[DFT-r2SCAN] TiPtCu [I4mm, No. 107]: abs(CQ) for Cu = 10.9 MHz, frequency of the uppermost Cu NQR line = 5.46 MHz
[DFT-r2SCAN] Y8Pd24Al [Pm-3m, No. 221]: unscreened free-electron (Drude) plasma energy = 3.15 eV, lowest-energy plasmon = 9.42 eV, solar absorptance of an opaque sample = 48 %, luminous transmittance T_lum for a 10 nm thin film = 16 %, interband ε2 averaged over 800–2500 nm = 14
[DFT-r2SCAN] GaF3 (gallium fluoride) [Fd-3m, No. 227]: bulk modulus K = 70 GPa; vs observed: GaF3 (R-3c): bulk modulus = 28 GPa (powder, angle-dispersive X-ray diffraction up to 10 GPa)
[r2SCAN+rVV10] CaZnSb2 [I4/mmm, No. 139]: abs(CQ) for Zn = 3.77 MHz, frequency of the uppermost Zn NQR line = 1.13 MHz
[DFT-r2SCAN] Ca4HfTa3N8 [R-3m]: shear modulus = 155 GPa, elastic modulus (E) = 371 GPa, Poisson's ratio ν = 0.20, D_calc = 8.43 g cm⁻³, bulk modulus B = 205 GPa, A^U = 0.07
[r2SCAN+rVV10] Y8As3PTe3 [R-3m, No. 166]: ε2 at 3 eV excluding the intraband (Drude) term = 7.9, ε2 at 5 eV excluding the intraband (Drude) term = 8.7
[DFT-r2SCAN] Zr4IrAl [I422, No. 97]: cell volume per atom = 20.3 A^3/atom
[DFT-r2SCAN] TaCr4Al [F-43m, No. 216]: bare plasma frequency ωpl = 3.89 eV, Fermi-surface rms average of vF = 4.22 ×10⁵ m/s, ρλ = 15.0 ×10⁻¹⁶ Ω m²